We ran SevenNet-0 (machine-learned potential) on tetragonal FePd2Cu (No. 123) (remark: doubtful: it relaxed to a cell whose proportions differ from the given one's by over 8%) and found that its average volume per atom is 14 A^3/atom.

We ran PET-OMat-S+D3(BJ) (machine-learned potential) on ZrMo2O8 (P-3m1) and found that its average volume per atom is 17 A^3/atom. When ZrMo2O8 (C2/c) is measured, the volume is 13.00 Å³/atom (diffraction).

When monoclinic Ti5TaN6 (No. 12) is calculated with r²SCAN, the average volume per atom is 10 A^3/atom.

We ran PET-MAD-S 1.6 (machine-learned potential) on Cu8In (Immm) and found that its average volume per atom is 13 A^3/atom.

We ran r²SCAN+D3(BJ) on tetragonal Ti4PdZn (No. 123) and found that its average volume per atom is 16 A^3/atom.

When monoclinic ordered Cs0.4Li0.6Br (No. 12) is calculated with PBEsol, the average volume per atom is 30 A^3/atom.

When orthorhombic Mn2Fe2Co (No. 69) is calculated with PET-OMat-S (machine-learned potential), the average volume per atom is 11 A^3/atom.

We ran PBEsol on tetragonal Ru4FeGa5 (No. 123) and found that its average volume per atom is 13 A^3/atom.

We ran OFR2 on Ta4Nb2Mo (Cmmm) and found that its average volume per atom is 18 A^3/atom.

When tetragonal Ba2RhAgN (No. 123) is calculated with HSE06, the average volume per atom is 25 A^3/atom.

When trigonal FeCo3Ni8 (No. 162) is calculated with MEAM (force field), the average volume per atom is 11 A^3/atom.

When orthorhombic Ca3Zn11 (No. 71) is calculated with vdW-DF-cx, the average volume per atom is 18 A^3/atom.

We ran OFR2 on triclinic TaNb2Si4Ge2 (No. 1) and found that its average volume per atom is 15 A^3/atom.

When tetragonal Ag6GeSO8 (No. 141) is calculated with PBEsol, the average volume per atom is 14 A^3/atom. As measured, it has a volume of 14.42 Å³/atom (diffraction).

We ran PBEsol on orthorhombic W2TiHf2N5 (No. 44) and found that its average volume per atom is 10 A^3/atom.

We ran rVV10 on rhombohedral PbZnTe2 (No. 160) and found that its average volume per atom is 36 A^3/atom.

When hexagonal Au7Cu2 (No. 189) is calculated with PET-OMAD-S (machine-learned potential), the average volume per atom is 16 A^3/atom.

We ran MS1 on Pd5AuInSb (Amm2) and found that its average volume per atom is 16 A^3/atom.

We ran r²SCAN on trigonal CsAgSnCl6 (No. 149) and found that its average volume per atom is 35 A^3/atom.

We ran PET-OMAD-S (machine-learned potential) on tetragonal Ba2As (No. 139) and found that its average volume per atom is 36 A^3/atom. As measured, it has a volume of 38.07 Å³/atom (diffraction).

We ran r²SCAN on trigonal Ir2Pt (No. 164) and found that its average volume per atom is 15 A^3/atom.

We ran HSE06 on Ga3Al2P4Sb (R3m) and found that its average volume per atom is 22 A^3/atom.

When hexagonal Hf3RhPd2Al3 (No. 189) is calculated with r²SCAN+D3(BJ)-ATM, the average volume per atom is 17 A^3/atom.

We ran HSE06 on Ta2V3W (R-3m) and found that its average volume per atom is 15 A^3/atom.